| Crystal | Space group | System | Functional | Remark | Result | lab value |
|---|---|---|---|---|---|---|
| BaPbSe2 | R-3m | - | PBEsol | - | hole mass (harmonic mean over directions) 0.343 m_e; shear modulus (Hill average) 23.88 GPa; Young's modulus (Hill average) 61.16 GPa; elastic constant C11 75.72 GPa; elastic constant C12 24.43 GPa | - |
| güggenite (MgCu2O3) | - | - | HSE06 | - | formation energy -1.16 eV/atom | - |
| MgCdZnSe3 | P3m1 | - | PBEsol | - | electron effective mass 0.10 m_e | - |
| RbNa2As | Fm-3m | - | vdW-DF3-opt1 | - | hole mass (harmonic mean over directions) 0.173 m_e; shear modulus (Hill average) 12.29 GPa; Young's modulus (Hill average) 31.26 GPa; elastic constant C11 42.06 GPa; elastic constant C12 13.17 GPa | - |
| Zr2WV3 | R-3m | - | r2SCAN | - | density 8.466 g/cm³; mean distance to the nearest neighbour 2.716 Å; lattice constant a 5.339 Å; lattice constant c 12.38 Å; mean distance from the V site to its 6 nearest neighbours 2.638 Å | - |
| boron phosphide | R-3m | - | r2SCAN | - | density 2.971 g/cm³; mean distance to the nearest neighbour 1.867 Å; lattice constant a 3.209 Å; lattice constant c 15.71 Å; shortest distance from B to another atom 1.776 Å | BP (zincblende, F-43m): density = 2.94 g/cm³ |
| La2RuCu3 | R-3m | - | HSE06 | doubtful: it includes the strain energy of another functional's geometry | formation energy -0.16 eV/atom | - |
| KGaTe2 | I-42d | - | r2SCAN | - | lowest optical phonon at the zone centre (negative if imaginary) 34.03 cm⁻¹ | - |
| PbTaNbO6 | Cm | - | rVV10 | - | hole mass (harmonic mean over directions) 0.728 m_e | - |
| Co7Al | Fm-3m | ε_[001] = +1.5%, uniaxial | PBEsol | - | calculated band gap 0.00 eV | - |
| MgLaCu2 | P6_3/mmc | - | PBEsol | - | lattice constant a 4.598 Å; lattice constant c 8.718 Å; density 6.041 g/cm³; mean distance to the nearest neighbour 2.782 Å | a = 4.67, c = 8.873 Å (ZrPt2Al type) |
| CdSiF6 | Fm-3m | - | PBEsol | - | shear modulus (Hill average) 25.51 GPa; Young's modulus (Hill average) 69.35 GPa; elastic constant C11 180.4 GPa; elastic constant C12 32.84 GPa; elastic constant C44 10.11 GPa | - |
| InAl3As4 | P-43m | - | r2SCAN | without LO-TO splitting | highest zone-center phonon 369 cm-1 | - |
| Nb2Ti2CN | Pm | - | PET-OMat-S (machine-learned potential) | - | volume 13.4 Å³/atom | - |
| scheelite-type calcium molybdate | I4_1/a | ε_biax = +3% in the (110) plane, all other strains zero | r2SCAN | without LO-TO splitting | highest zone-center phonon 882 cm-1 | unstrained CaMoO4 (I41/a): highest zone-centre phonon = 877 cm⁻¹ (Raman spectroscopy) |
| ordered In0.25Ga0.75As | Amm2 | - | r2SCAN | without LO-TO splitting | highest zone-center phonon 256 cm-1 | - |
| Au4SnSb | C2/m | - | PBEsol | - | lattice constant a 8.841 Å; lattice constant b 4.899 Å; lattice constant c 6.576 Å; density 13.83 g/cm³; mean distance to the nearest neighbour 2.838 Å; β of the conventional cell 119.9 ° | - |
| PtCu6Zn | P4/mmm | - | r2SCAN | - | density of states within about 0.2 eV of the Fermi level 0.280 states/eV per atom | - |
| ZnVN2 | R-3m | - | HSE06 | - | calculated band gap 0.00 eV | - |
| Ir2Si | P-62m | - | SG4 | without LO-TO splitting | highest zone-center phonon 456 cm-1 | - |
| L12 titanium trialuminide | - | - | r2SCAN | - | density of states within about 0.2 eV of the Fermi level 0.552 states/eV per atom; mean Fermi velocity 5.416 10⁵ m/s; Drude plasma energy (mean over directions) 6.035 eV; resistivity times mean free path, ρλ (mean over directions) 9.447 10⁻¹⁶ Ω m² | - |
| Ta2Nb3VN6 | P-6m2 | - | optPBE-vdW | - | volume 10.5 Å³/atom | - |
| Li4CuSi | P4/mmm | - | PBEsol | doubtful: the cell is unstable against strain in DFT | elastic constant C11 6.53 GPa; elastic constant C12 43.44 GPa; elastic constant C13 20.86 GPa; elastic constant C33 32.05 GPa; elastic constant C44 8.09 GPa | - |
| Ti4C2GeCd | P-6m2 | - | SevenNet-l3i5 (machine-learned potential) | - | lowest optical phonon at the zone centre (negative if imaginary) 56.03 cm⁻¹ | - |
| Li2RaGeSe4 | I-42m | - | r2SCAN | without LO-TO splitting | highest zone-center phonon 291 cm-1 | - |
| ordered Sr0.5Ca0.5IBr | P-1 | - | SevenNet-0 (machine-learned potential) | without LO-TO splitting | highest zone-center phonon 167 cm-1 | - |
| Hf2NS | P63/mmc | - | SevenNet-0 (machine-learned potential) | without LO-TO splitting | highest zone-center phonon 374 cm-1 | - |
| Al4NPAs2 | P-42m | - | PBEsol | - | lowest optical phonon at the zone centre (negative if imaginary) 101.3 cm⁻¹ | - |
| AlNb2MoW2 | C2/m | - | HSEsol | - | calculated band gap 0.00 eV | - |
| Hg3S2Te | R3m | - | HSE06 | - | calculated band gap 0.00 eV | - |
| Au2In3Sb | R3m | - | PET-OMAD-S (machine-learned potential) | without LO-TO splitting | highest zone-center phonon 129 cm-1 | - |
| zinc-blende beryllia | - | pressurized to 4 GPa | B3PW91 | - | calculated band gap 9.04 eV | BeO (P63mc) at ambient pressure: band gap = 10.5 eV (300 K, average over anisotropy) |